First-principles data

R-Nb2O5, -1% uniaxial strain along [001] | PBEsol | mean atomic volume 14 Å^3/atom; vs lab value: unstrained Nb2O5 (C2/m): volume 14.64 Å³/atom (diffraction)
Cd3 Mg2 S4 Se1 (space group R3m, rhombohedral) | MACE-MPA-0 (machine-learned potential) | mean atomic volume 26 Å^3/atom
Al2 Ga3 In1 P6 (space group P3m1, trigonal) | OFR2 | mean atomic volume 21 Å^3/atom
As1 Mg2 P3 Sn2 (space group C2, monoclinic), +0.75% biaxial strain in the (001) plane | HSE06 | theoretical lowest direct band-gap energy E_dir 1.851 eV | strain energy Es 0.894 meV atom⁻¹ | avg. in-plane stress (+ = tension) 0.744 GPa